{"compound": "Ga3PSb2", "space_group": "#44", "method": "DFT (r2SCAN)", "mean atomic volume [Å³/atom]": 25.7}
{"compound": "Na2AgAuTeSe", "space_group": "#25", "method": "DFT (PBEsol)", "mean atomic volume [Å³/atom]": 22.9}
{"compound": "ZnCd3SSeTe2", "space_group": "Pmm2", "method": "Stillinger-Weber (force field)", "mean atomic volume [Å³/atom]": 28.6}
{"compound": "Hf3ZrS8", "space_group": "#10", "method": "rev-vdW-DF2", "mean atomic volume [Å³/atom]": 21.6}
{"compound": "HfTiO4", "space_group": "#4", "method": "PET-OMAD-S (machine-learned potential)", "mean atomic volume [Å³/atom]": 10.4}
{"compound": "BaAgAs", "space_group": "#194", "experiment": "volume 27.32 Å³/atom (diffraction)", "method": "DFT (LDA)", "mean atomic volume [Å³/atom]": 25.8}
{"compound": "Rh2O3(II)-type In2O3", "experiment": "In2O3 (R-3c): volume 12.61 Å³/atom (diffraction)", "method": "r²SCAN+D3(BJ)-ATM", "mean atomic volume [Å³/atom]": 12.3}
{"compound": "cubic Ag2O", "space_group": "#224", "experiment": "volume 17.98 Å³/atom (diffraction)", "method": "r²SCAN+D3(BJ)-ATM", "mean atomic volume [Å³/atom]": 17.7}